When α-bismuth trioxide (P2$_{1}$/c) ((010) in-plane biaxial strain of +1.5%) is calculated with AM05, the effective mass of electrons is 0.80 m_0.
We ran PBE on palladium(II) sulfide (P4$_{2}$/mmc) (with the lattice vectors of PtS) and found that its lowest Γ-point phonon frequency excluding acoustic modes (imaginary reported as negative) is 108.7 1/cm.
We ran rev-vdW-DF2 on WReS$_{4}$ (P$\bar{6}$m2) (under an applied pressure of 3 GPa) and found that its volume per atom is 17 Å3/atom.
When MnFeCo$_{2}$ (I$\bar{4}$m2) is calculated with PBE (remark: not the ground state), the DOS near E$_{F}$ (about ±0.2 eV) is 1.421 states/eV per atom, the average v$_{F}$ is 2.566 10⁵ m/s, the spin polarization around the Fermi energy is 5.86 % and the largest single-site spin moment (m$_{max}$) is 1.656 μ_B.
We ran PBE on TaNbP2 (Cm) (at 12 GPa) and found that its a-axis length is 11.62 Å, its b is 3.285 Å, its unit cell dimension c is 6.591 Å, its calculated density is 9.243 g cm⁻³, its mean nearest-neighbour distance is 2.491 Å and its shortest center-to-vertex distance in the Nb coordination polyhedron is 2.488 Å.
When unstrained AlN (P63mc) is measured, the density is 3.255 g/cm³ (ceramic, 98-99.8% purity). When unstrained AlN (zincblende, F-43m) is measured, a = 4.38 Å (metastable polytype). When AlN (F-43m) (-0.75% uniaxial strain along [111]) is calculated with PBE, the a-axis length is 4.395 Å, the calculated density is 3.207 g cm⁻³, the mean nearest-neighbour distance is 1.898 Å, the shortest center-to-vertex distance in the Al coordination polyhedron is 1.898 Å, the d$_{max}$ from Al to its first coordination shell is 1.905 Å and the mean transverse strain ε$_{trans}$ is 0.111 %.
When 2H-Si$_{0.5}$Ge$_{0.5}$ (under uniaxial strain of +1% in the [1$\bar{1}$00] direction) is calculated with PET-MAD-S 1.6 (machine-learned potential), the lowest Γ-point phonon frequency excluding acoustic modes (imaginary reported as negative) is 80.67 1/cm.
As measured, unstrained CrNiAs (P-62m) has a = 6.102, c = 3.654 Å (diffraction). We ran PBE on CrNiAs (P$\bar{6}$2m) ((0001) in-plane biaxial strain of -3.6%) and found that its a-axis length is 5.992 Å, its unit cell dimension c is 3.750 Å, its calculated density is 7.931 g cm⁻³, its mean nearest-neighbour distance is 2.365 Å, its shortest center-to-vertex distance in the Cr coordination polyhedron is 2.476 Å and its d$_{max}$ from Cr to its first coordination shell is 2.860 Å.
We ran RPBE on TiTaC (P3m1) and found that its DOS near E$_{F}$ (about ±0.2 eV) is 0.960 states/eV per atom and its average v$_{F}$ is 2.699 10⁵ m/s.
We ran rSCAN on antiperovskite Sr3PbO (Pm-3m) and found that its Voigt–Reuss–Hill shear modulus is 35.98 GPa, its Hill-averaged Young's modulus is 85.56 GPa, its elastic stiffness c11 is 85.03 GPa, its elastic stiffness c12 is 26.26 GPa, its elastic stiffness c44 is 41.19 GPa and its Poisson's ratio (Voigt–Reuss–Hill average) is 0.189.
We ran WC on CaC2 (P-1) (started as P-1 (form 1)) (remark: doubtful: it includes the strain energy of another functional's geometry) and found that its total energy with respect to the I4/mmm structure is -0.28 meV/atom.
When ordered Ge$_{0.625}$Si$_{0.375}$ (P3m1) (under an applied pressure of 2 GPa) is calculated with GFN1-xTB (tight binding), the computed band gap is 0.2 eV.